| compound | symmetry | system | measured | method | remark | result |
|---|---|---|---|---|---|---|
| CdSr$_2$P$_2$ | Ibam | - | - | PET-OMat-S (machine-learned potential) | - | lowest optical phonon at the zone centre (negative if imaginary) 70.62 cm⁻¹ |
| ZnCaTe$_2$ | R$\bar{3}$m | - | - | vdW-DF-cx | - | lowest optical phonon at the zone centre (negative if imaginary) 69.23 cm⁻¹ |
| Lu$_2$Si$_2$O$_7$ | C2/m | ε_[100] = +1.2%, uniaxial | Lu2Si2O7 (C2/m): refractive index 1.74 (Ce-doped) | DFT (PBEsol) | - | lowest optical phonon at the zone centre (negative if imaginary) 88.66 cm⁻¹; mean electronic relative permittivity 3.323; long-wavelength refractive index (mean over directions) 1.823 |
| Cu$_2$O | Pn$\bar{3}$m | biaxially strained by -1.2% in the (110) plane | - | rigid-ion Morse (force field) | - | lowest optical phonon at the zone centre (negative if imaginary) -45.05 cm⁻¹ |
| GaPtMn | F$\bar{4}$3m | - | - | DFT (PBEsol) | not the ground state | lowest optical phonon at the zone centre (negative if imaginary) 167.2 cm⁻¹ |
| orthorhombic NiSi | Pnma | ε_[001] = +2.4%, uniaxial | - | CHGNet 0.3.0 (machine-learned potential) | doubtful: it relaxed to a cell whose proportions differ from the given one's by over 8% | lowest optical phonon at the zone centre (negative if imaginary) 37.43 cm⁻¹ |
| SnC | R$\bar{3}$m | - | - | DFT (PBE) | - | lowest optical phonon at the zone centre (negative if imaginary) 76.17 cm⁻¹ |
| CeOSe | F$\bar{4}$3m | - | - | DFT-LDA | - | lowest optical phonon at the zone centre (negative if imaginary) 74.06 cm⁻¹; birefringence (extraordinary less ordinary index) 0.000 |
| cubic perovskite AlBiO$_3$ | Pm$\bar{3}$m | at p = 2 GPa | - | DFT (PBEsol) | - | lowest optical phonon at the zone centre (negative if imaginary) -160.4 cm⁻¹; mean electronic relative permittivity 8.120; long-wavelength refractive index (mean over directions) 2.849; birefringence (extraordinary less ordinary index) 0.000 |
| ZrSeTe | - | nanosheet | - | PET-OMAD-S (machine-learned potential) | - | lowest optical phonon at the zone centre (negative if imaginary) 94.88 cm⁻¹ |
| Ga2AlPAs2 | P3m1 | - | - | DFT-LDA | - | lowest optical phonon at the zone centre (negative if imaginary) 58.09 cm⁻¹ |
| MgBaNa$_2$P$_2$O$_8$ | P$\bar{3}$ | - | - | DFT (PBE) | - | lowest optical phonon at the zone centre (negative if imaginary) 78.26 cm⁻¹; mean electronic relative permittivity 2.790; long-wavelength refractive index (mean over directions) 1.670; birefringence (extraordinary less ordinary index) -0.008 |
| beta-Sn | - | - | - | MACE-MPA-0 (machine-learned potential) | - | lowest optical phonon at the zone centre (negative if imaginary) 47.77 cm⁻¹ |
| TaNbSe5 | Pmm2 | - | - | MACE-MPA-0 (machine-learned potential) | - | lowest optical phonon at the zone centre (negative if imaginary) -60.31 cm⁻¹ |
| GdAlO3 | P3m1 | - | - | SevenNet-0 (machine-learned potential) | - | lowest optical phonon at the zone centre (negative if imaginary) 119.6 cm⁻¹ |
| SiSnO$_4$ | P$\bar{4}$m2 | - | - | DFT (PBEsol) | - | lowest optical phonon at the zone centre (negative if imaginary) 88.11 cm⁻¹; mean electronic relative permittivity 4.681; long-wavelength refractive index (mean over directions) 2.164 |
| tetragonal TiBaO$_3$ | - | biaxially strained by -1.5% in the (100) plane | - | rigid-ion Morse (force field) | doubtful | lowest optical phonon at the zone centre (negative if imaginary) 194.4 cm⁻¹ |
| Ge3Si5 | Amm2 | -2.4% uniaxial strain along [010], other dimensions held | - | Tersoff (force field) | - | lowest optical phonon at the zone centre (negative if imaginary) 122.7 cm⁻¹ |
| TiNbS$_4$ | - | nanosheet | - | DFT (PBE) | - | lowest optical phonon at the zone centre (negative if imaginary) 84.49 cm⁻¹ |
| GeSi$_3$ | Imm2 | biaxially strained by +1% in the (010) plane | - | Tersoff (force field) | - | lowest optical phonon at the zone centre (negative if imaginary) 130.6 cm⁻¹ |
| CrZr$_5$N$_6$ | Pmmm | - | - | PET-OMat-S (machine-learned potential) | - | lowest optical phonon at the zone centre (negative if imaginary) 105.1 cm⁻¹ |
| Fe2CoPd | P4/mmm | on the lattice of Fe2CoNi | - | PET-OMat-S (machine-learned potential) | - | lowest optical phonon at the zone centre (negative if imaginary) 179.8 cm⁻¹ |
| In$_2$AsAlN$_4$ | Pm | - | - | PET-OMat-S (machine-learned potential) | - | lowest optical phonon at the zone centre (negative if imaginary) 67.50 cm⁻¹ |
| InAgPCl | P3m1 | biaxially strained by +1.5% in the (10$\bar{1}$0) plane | - | DFT (PBE) | - | lowest optical phonon at the zone centre (negative if imaginary) 21.73 cm⁻¹ |
| W$_3$GeSi$_5$ | Cm | - | - | SevenNet-l3i5 (machine-learned potential) | - | lowest optical phonon at the zone centre (negative if imaginary) 90.49 cm⁻¹ |
| Al$_3$PAs$_2$ | I$\bar{4}$m2 | - | - | DFT (PBE) | - | lowest optical phonon at the zone centre (negative if imaginary) 92.43 cm⁻¹; mean electronic relative permittivity 9.065; long-wavelength refractive index (mean over directions) 3.011 |
| AlN | Fm-3m | -3% biaxial strain in the (001) plane, other dimensions held | - | DFT (PBEsol) | - | lowest optical phonon at the zone centre (negative if imaginary) 459.7 cm⁻¹ |
| ε-TiH$_2$ | - | biaxially strained by -0.8% in the (001) plane | - | PET-OMAD-S (machine-learned potential) | - | lowest optical phonon at the zone centre (negative if imaginary) 1163 cm⁻¹ |
| NaLaSn2O6 | Imm2 | - | - | SevenNet-0 (machine-learned potential) | - | lowest optical phonon at the zone centre (negative if imaginary) 40.18 cm⁻¹ |
| α-cristobalite SiO2 | P41212 | - | electronic permittivity 2.202 (along c), refractive index 1.48 (low (α) cristobalite, at 589 nm, mean index), size of the birefringence 0.003 (α-cristobalite, at 589 nm, approximate value) | DFT (PBEsol) | - | lowest optical phonon at the zone centre (negative if imaginary) 45.18 cm⁻¹; mean electronic relative permittivity 2.254; long-wavelength refractive index (mean over directions) 1.501; birefringence (extraordinary less ordinary index) -0.004 |
| Ca2Cu3O5 | Immm | - | - | CHGNet 0.3.0 (machine-learned potential) | - | lowest optical phonon at the zone centre (negative if imaginary) -166.3 cm⁻¹ |
| Li$_3$As | Fm$\bar{3}$m | - | - | DFT (PBEsol) | - | lowest optical phonon at the zone centre (negative if imaginary) 192.2 cm⁻¹ |